Computed values

Formula	Space group	Case	Functional	Remark	Calculated E$_{g}$ (direct) [eV]	experimental value
InGa$_{2}$P$_{2}$Sb	#44	-	mTASK	-	1.040	-
Sr2Sc2O5	C2/m	-	SCAN	-	4.275	-
Ca$_{2}$PF(010)	#59	10.6 Å slab	HSE06 hybrid DFT	-	0.495	-
Ga4SeS3	C2/m	-	rVV10	-	0.806	-
KBr$_{2}$	#12	-	HSE06 hybrid DFT	-	3.368	-
ordered In$_{0.2}$Al$_{0.8}$N(100)	#82	7.1 Å slab	MGGAC	-	1.361	In0.2Al0.8N (alloy, P63mc): band gap 4.44 eV (film, in the basal plane, 300 K, spectroscopic ellipsometry)
Ba2GeNAs	P21/m	(010) surface, 4.2 Å film	HSE06 hybrid DFT	-	1.231	-
Y$_{4}$SnC$_{2}$Bi(11$\bar{2}$0)	#187	3.6 Å slab	HSE06 hybrid DFT	doubtful	0.642	-
SrCdAsI	R-3m	sheet, 1 layer	rVV10	-	0.526	-
Ba$_{4}$GeBr$_{4}$(001)	#12	10.0 Å slab	GAM	-	0.559	-
Cd2SeTe	I-42d	(110) surface, 6.7 Å film	BLYP	-	1.363	-
CsRbHOCl	Cm	(010) surface, 8.6 Å film	HSEsol	-	4.101	-
Ba$_{2}$Se$_{3}$	#2	-	r2SCAN+SOC	-	1.696	-
SrSnS$_{2}$(110)	#31	11.7 Å slab	optB86b-vdW	-	0.459	-
Ga2Al2P3As	P3m1	(11-20) surface, 5.8 Å film	HSE06 hybrid DFT	-	1.852	-
ThPo$_{2}$Br$_{2}$(001)	#12	13.5 Å slab	HSEsol	doubtful: the gap is so narrow that the bands may be crossed or inverted	0.303	-
RbAgH$_{2}$Br$_{4}$(010)	#23	8.1 Å slab	HISS	-	5.172	-
beta-SrCN2	R-3m	(10-10) surface, 5.7 Å film	HISS	-	2.119	-
ordered In$_{0.6}$Al$_{0.4}$Sb(100)	#44	6.8 Å slab	HSE06 hybrid DFT	-	0.849	-
Rb$_{4}$Au$_{2}$O(010)	#12	6.5 Å slab	HSE06 hybrid DFT	-	2.036	-
lithia(001)	#136	12.2 Å slab	HISS	-	5.148	-
MoSeTe	#58	-	r2SCAN+D3(BJ)	-	1.072	-
ordered Cd$_{0.8}$Hg$_{0.2}$S$_{0.8}$Se$_{0.2}$(010)	#8	6.2 Å slab	HSE06 hybrid DFT	-	2.390	-
LuCuAs$_{2}$(100)	#129	3.8 Å slab	HSE06 hybrid DFT	doubtful	0.630	-
RbAg$_{3}$Te$_{2}$(110)	#12	8.7 Å slab	HSE06 hybrid DFT	-	1.522	-
Mg$_{2}$Pb$_{2}$SnS$_{5}$(11$\bar{2}$0)	#160	3.9 Å slab	HISS	-	3.333	-
Zr$_{2}$N$_{2}$Se(10$\bar{1}$1)	#194	12.2 Å slab	HISS	-	2.161	-
MgAs$_{2}$O$_{6}$	#162	-	HSE06 hybrid DFT	-	5.499	-
ZrReS$_{4}$	#12	two-dimensional crystal, 2L	r2SCAN+rVV10	doubtful: the gap is so narrow that the bands may be crossed or inverted	0.162	-
ordered Mg$_{0.5}$Cd$_{0.5}$S$_{0.75}$Te$_{0.25}$(11$\bar{2}$0)	#156	10.5 Å slab	sX-LDA	-	1.878	-
Ba$_{2}$AuP	-	film with its surfaces parallel to the (110) planes, about 8 Å thick, orientation given in the ordered crystal's axes, with antimony in place of the outermost phosphorus	HISS	-	0.509	-
CuGeAsSe(11$\bar{2}$0)	#160	3.9 Å slab	HSE06 hybrid DFT	-	1.724	-